HfFe$_6$Ge$_6$ (P6/mmm), -2.4% equibiaxial strain in (10$\bar{1}$0); DFT-PBEsol; electronic density of states near the Fermi level (within about 0.4 eV): 0.930 states/eV per atom; spin polarisation near the Fermi level: -42.66 %; largest local magnetic moment (spin contribution): 1.283 Bohr magnetons; ⟨σ$_∥$⟩ (tension positive): -8.008 GPa; vs lab value: unstrained HfFe6Ge6 (P6/mmm): ordered moment = 1.9 μB (for Fe, powder neutron diffraction at low temperature)
Pd$_2$Ni (Pnma), spins antiparallel between neighbouring (010) planes; DFT (r2SCAN); electronic density of states near the Fermi level (within about 0.4 eV): 0.919 states/eV per atom; largest local magnetic moment (spin contribution): 1.137 Bohr magnetons; total energy minus that of the run with ferromagnetic starting moments: 13.23 meV per Ni atom
Fe$_2$CoNiGe$_8$ (Immm), +1.6% biaxial strain parallel to (010), zero out-of-plane strain; hybrid DFT (HSE06); electronic density of states near the Fermi level (within about 0.4 eV): 0.219 states/eV per atom; spin polarisation near the Fermi level: -4.42 %; largest local magnetic moment (spin contribution): 1.724 Bohr magnetons
SrPd$_4$O$_8$ (R$\bar{3}$m); DFT (LDA); electronic density of states near the Fermi level (within about 0.4 eV): 0.798 states/eV per atom
Zr$_3$TiCo$_4$Ge$_4$ (Pm), ε_[100] = +0.8%, uniaxial; DFT (r2SCAN); electronic density of states near the Fermi level (within about 0.4 eV): 0.682 states/eV per atom; elastic strain energy: 0.563 meV/atom; applied uniaxial stress (σ > 0 for tension): 1.661 GPa
PdPtB (Fdd2); vdW-DF-cx; electronic density of states near the Fermi level (within about 0.4 eV): 0.269 states/eV per atom
Ru$_3$GaGe$_2$ (P6/mmm), P6/mmm atomic arrangement with 60% mixed pairs; DFT (LDA); electronic density of states near the Fermi level (within about 0.4 eV): 1.052 states/eV per atom
Bi$_2$Ir$_2$O$_7$ (Fd$\bar{3}$m); AM05; electronic density of states near the Fermi level (within about 0.4 eV): 0.344 states/eV per atom
lanthanum gadolinium selenide La6GdSe8 (Fm-3m); DFT-PBEsol (remark: doubtful); electronic density of states near the Fermi level (within about 0.4 eV): 0.833 states/eV per atom
WTiO4 (I41md); DFT-PBEsol; electronic density of states near the Fermi level (within about 0.4 eV): 0.511 states/eV per atom
HfZrCu$_2$Ga$_2$ (P$\bar{6}$m2), P$\bar{6}$m2 atomic arrangement with 50% mixed pairs; DFT-PBEsol; electronic density of states near the Fermi level (within about 0.4 eV): 0.647 states/eV per atom
HfTiTa$_2$Se$_2$Te$_6$ (P1); r2SCAN+D3(BJ); electronic density of states near the Fermi level (within about 0.4 eV): 0.517 states/eV per atom
Zn3Hg3Se5Te (C2/m), on the lattice of Zn3Sn3Se5Te; DFT-PBEsol; electronic density of states near the Fermi level (within about 0.4 eV): 0.317 states/eV per atom
CoNi$_4$Si$_{10}$ (C2/m), ε_[001] = -3%, uniaxial; DFT-PBEsol; electronic density of states near the Fermi level (within about 0.4 eV): 0.237 states/eV per atom; elastic strain energy: 10.10 meV/atom; applied uniaxial stress (σ > 0 for tension): -8.251 GPa
MnSn$_6$ (Cmcm), at p = 2 GPa; DFT-PBEsol; electronic density of states near the Fermi level (within about 0.4 eV): 0.615 states/eV per atom; spin polarisation near the Fermi level: -15.05 %; largest local magnetic moment (spin contribution): 3.091 Bohr magnetons
CrHfCN (I$\bar{4}$m2); DFT-PBEsol (remark: doubtful: it relaxed to a cell whose proportions differ from the given one's by over 8%); electronic density of states near the Fermi level (within about 0.4 eV): 0.459 states/eV per atom; spin polarisation near the Fermi level: 35.58 %; largest local magnetic moment (spin contribution): 2.233 Bohr magnetons
Ti3MoPd2 (P-3m1), at 8 GPa; DFT (r2SCAN); electronic density of states near the Fermi level (within about 0.4 eV): 0.913 states/eV per atom
Sc$_2$Ni$_2$Ge$_3$ (Cmcm), -0.5% equibiaxial strain in (001); DFT (r2SCAN); electronic density of states near the Fermi level (within about 0.4 eV): 0.434 states/eV per atom; elastic strain energy: 0.613 meV/atom; ⟨σ$_∥$⟩ (tension positive): -1.218 GPa
Re$_3$MoO$_{12}$ (Pmmm); DFT-PBEsol; electronic density of states near the Fermi level (within about 0.4 eV): 0.193 states/eV per atom
Sr$_9$Cd$_4$Bi$_9$ (Pbam), +2% equibiaxial strain in (010); hybrid DFT (HSE06); electronic density of states near the Fermi level (within about 0.4 eV): 0.248 states/eV per atom; elastic strain energy: 5.086 meV/atom; ⟨σ$_∥$⟩ (tension positive): 1.117 GPa
Ta3W2Mo (Cmmm); optB88-vdW; electronic density of states near the Fermi level (within about 0.4 eV): 0.710 states/eV per atom
Pt7Ni5 (Pmm2), +2% biaxial strain in the (010) plane, other dimensions held; DFT-PBEsol; electronic density of states near the Fermi level (within about 0.4 eV): 1.478 states/eV per atom; spin polarisation near the Fermi level: -42.65 %; largest local magnetic moment (spin contribution): 0.821 Bohr magnetons; elastic strain energy: 17.45 meV/atom; ⟨σ$_∥$⟩ (tension positive): 10.02 GPa
TaNb$_6$Co$_6$ (R$\bar{3}$m); vdW-DF-cx; electronic density of states near the Fermi level (within about 0.4 eV): 1.083 states/eV per atom
Hf$_2$Ta$_2$S$_5$Se$_3$ (P3m1), at p = 3 GPa; HSE06+D3(BJ); electronic density of states near the Fermi level (within about 0.4 eV): 0.259 states/eV per atom